Crystal  Space group  System  Functional  Remark  Result  measured
Ba3P4  Fdd2  -  PET-OMAD-S+D3(BJ) (machine-learned potential)  -  E_form -1.0 eV/atom  -
Al4Te2SeS  Pm  -  PBE+D3(BJ)  -  cell volume per atom 27 Å³ per atom  -
HfZrO4  Pc  -  MACE-MPA-0 (machine-learned potential)  -  cell volume per atom 12 Å³ per atom  -
VTa2C3  Immm  -  r2SCAN  -  E_form -0.7 eV/atom  -
NaNO2  Imm2  -  HSE06@PBE  -  calculated lowest direct band-gap energy E_dir 4.577 eV  optical gap 3.14 eV (293 K)
Ir6HfBaSi4  P6/mmm  -  MACE-MPA-0 (machine-learned potential)  -  cell volume per atom 17 Å³ per atom  -
InMnTl4F9  Pmc2_1  -  r2SCAN  -  largest on-site spin moment 4.610 μB  -
ZnFe2LiAs2  Pmma  biaxially strained by -1% in the (001) plane  PBEsol  -  cell volume per atom 14 Å³ per atom  -
anatase (titanium(IV) oxide)  -  -  GFN1-xTB (tight binding)  -  calculated lowest direct band-gap energy E_dir 1.775 eV  smallest direct gap 3.98 eV (anatase, experiment quoted from earlier work)
NiRu3GeSi3  Pm  -  PBEsol  -  D_calc 8.112 g/cm³; average nearest-neighbour interatomic distance 2.384 Å; a-axis length 5.672 Å; lattice parameter b 2.977 Å; cell parameter along the c axis 6.290 Å; β (conventional cell) 90.63 degrees  -
ZnGaAlO4  Imma  +2.4% biaxial strain in the (001) plane, other dimensions held  PBEsol  -  average nearest-neighbour interatomic distance 1.962 Å; shortest Ga–neighbor distance in the first coordination shell 2.010 Å; maximum distance from Ga to its first-shell neighbors 2.017 Å  -
MoW2O9  Cmmm  shear strain of +3.38% between the [010] and [100] directions  PBE0@PBE  -  calculated lowest direct band-gap energy E_dir 3.124 eV  -
SmSI-type hafnium chloronitride  -  -  r2SCAN+D3(BJ)  -  mean electronic dielectric constant ε∞ 4.862  -
Ga9Pt2Y3  Immm  biaxially strained by +0.5% in the (100) plane  PBE  -  maximum distance from Pt to its first-shell neighbors 2.644 Å; out-of-plane strain normal to (100) -0.352 %  -
HfBaO2F2  R3m  -  PBE  doubtful  average nearest-neighbour interatomic distance 2.217 Å; cell parameter along the c axis 20.56 Å; average distance from the Hf site to the atoms in its nearest-neighbour shell 1.961 Å  -
VMnCa2O6  I4/mmm  -  PBE+U  -  total magnetic moment per atom 0.0 μ_B/atom  -
Si2CGe  P-4m2  -  PBEsol  -  cell volume per atom 15 Å³ per atom  -
MoGeSi  Cmcm  -  PBE  doubtful  electronic DOS in a window of about ±0.2 eV centered on the Fermi energy 0.139 states/eV per atom  -
HfSiO4  P21  -  MACE-MPA-0 (machine-learned potential)  -  cell volume per atom 20 Å³ per atom  HfSiO4 (I41/amd): volume 10.73 Å³/atom (diffraction)
lanthanum scandium oxide  P3m1  external pressure of 1.5 GPa  HSE06  -  calculated lowest direct band-gap energy E_dir 5.346 eV  LaScO3 (Pnma) at ambient pressure: band gap 6.0 eV (onset of optical conductivity)
fcc elemental ruthenium  -  -  optB86b-vdW  -  elastic stiffness constant C44 250.2 GPa; Poisson's ratio from the Hill-averaged bulk and shear moduli 0.258; polycrystalline longitudinal elastic wave velocity vl 6.846 km s⁻¹; vt (polycrystal) 3.911 km s⁻¹; Debye temperature from elastic constants 542.6 K  Ru (A3, P63/mmc): Debye temperature 580 K; Ru (P63/mmc): longitudinal speed of sound 6530 m/s, or 6.53 km/s; Ru (hcp, P63/mmc): Poisson's ratio 0.25, transverse speed of sound 3740 m/s
HgGeO3  R32  biaxially strained by -3% in the (0001) plane  PBEsol  -  energy relative to the unstrained structure 25.97 meV atom⁻¹; mean in-plane normal stress in the tension-positive convention -11.74 GPa  -
ordered Ga0.75Al0.25N  P3m1  under biaxial strain of +3% in the (0001) plane, other dimensions fixed  GFN1-xTB (tight binding)  -  energy relative to the unstrained structure 15.84 meV atom⁻¹; mean in-plane normal stress in the tension-positive convention 6.147 GPa  -
MoTiCN  P3m1  uniaxially strained by -1% along [1-100]  PBE  -  a-axis length 2.915 Å; cell parameter along the c axis 11.07 Å; D_calc 6.882 g/cm³; average nearest-neighbour interatomic distance 2.152 Å; shortest Ti–neighbor distance in the first coordination shell 2.118 Å; maximum distance from Ti to its first-shell neighbors 2.230 Å  -
Al2Hf5C3  R-3m  biaxially strained by +0.5% in the (0001) plane  PBE  -  a-axis length 3.303 Å; cell parameter along the c axis 50.98 Å; D_calc 10.16 g/cm³; average nearest-neighbour interatomic distance 2.418 Å; shortest Al–neighbor distance in the first coordination shell 3.015 Å; maximum distance from Al to its first-shell neighbors 3.303 Å  -
ZrCu2P2  P-3m1  biaxially strained by +1.6% in the (0001) plane  PBE  -  cell volume per atom 16 Å³ per atom  -
ordered CdSe0.5Te0.5  R3m  -  HSE06@PBE  -  calculated energy band gap 0.8 eV  -
ε-FeSi  P213  +1% biaxial strain in the (111) plane, other dimensions held  PBE  -  average nearest-neighbour interatomic distance 2.288 Å; shortest Si–neighbor distance in the first coordination shell 2.277 Å; maximum distance from Si to its first-shell neighbors 2.789 Å  -
AlFe6Zr4Sb  P-3m1  moments aligned ferromagnetically  WC  -  total magnetic moment per atom 0.6 μ_B/atom  -
Ni3Zn2Al  P4/mmm  -  PW91  -  electronic DOS in a window of about ±0.2 eV centered on the Fermi energy 0.482 states/eV per atom  -
modified-fluorite ruthenium oxide  -  external pressure of 3 GPa  PBEsol  -  D_calc 7.971 g/cm³; average nearest-neighbour interatomic distance 1.967 Å; minimum Ru–neighbor distance d_min 1.967 Å  RuO2 (rutile, P42/mnm) at ambient pressure: density 6.97 g/cm³
cadmium(II) telluride  -  in the HgTe lattice  MACE-MPA-0 (machine-learned potential)  -  bulk modulus B 32 GPa  unstrained CdTe (cubic, F-43m): bulk modulus 42.4 GPa (298 K)